Computed values

When a CsAg3Se2(100) slab (C2/m, no. 12) (thickness t = 22.8 Å) is calculated with sX-LDA, the calculated band gap is 0.7 eV.

We ran DFT-PBEsol on a B5SbAs4(11-20) slab (R3m, no. 160) (thickness t = 3.4 Å) and found that its calculated band gap is 1.0 eV.

We ran DFT-HSE06 on an ordered PbSe0.5Te0.5(010) slab (Pmn21, no. 31) (thickness t = 12.6 Å) (remark: doubtful: the cells may differ in a second way, such as a distortion that only some of them made, so their differences needn't come from the stated change) and found that its calculated band gap is 1.1 eV. Experimentally, bulk PbSe0.5Te0.5 (alloy, Fm-3m) has a band gap of 0.3 eV (300 K, optical gap).

When a LaNiSiN(100) slab (P4/nmm, no. 129) (thickness t = 9.5 Å) is calculated with DFT (LDA), the calculated band gap is 0.0 eV.

We ran SOGGA on an YNi4As2(001) slab (P42/mnm, no. 136) (thickness t = 3.7 Å) and found that its calculated band gap is 0.0 eV.

We ran DFT-HSE06 on a Sc6Ga2N(111) slab (Fm-3m, no. 225) (thickness t = 10.0 Å) and found that its calculated band gap is 0.0 eV.

When a sheet of WMoSSe3 (P21/m) (2 layers) is calculated with rev-vdW-DF2, the calculated band gap is 1.1 eV.

When an ordered GaP0.5Sb0.5(010) slab (C2/m, no. 12) (thickness t = 7.3 Å) is calculated with DFT-PBEsol, the calculated band gap is 0.0 eV.